Compound, Space group, Case, Method, Remark, Volume per atom [Å3/atom], observed
TiMoN2, P-3m1, -, MACE-MPA-0 (machine-learned potential), -, 9.9, -
BeGa2O4, P21/m, (001) in-plane biaxial strain of +3.6%, r2SCAN, -, 11.6, -
BrF3, Cmc21, -, r2SCAN+D3(BJ), doubtful, 15.1, volume = 16.07 Å³/atom (diffraction)
Zn7MnAs4, P-42m, at 1 GPa, MACE-MPA-0 (machine-learned potential), -, 19.9, -
PbGe, F-43m, -, rev-vdW-DF2, -, 33.9, -
ZnSiN2, R3m, (10-10) in-plane biaxial strain of -3%, PBEsol, -, 10.1, -
InGaS3, C2/m, -, PBEsol, -, 21.6, -
PbSiC2, P3m1, -, PBE, -, 14.4, -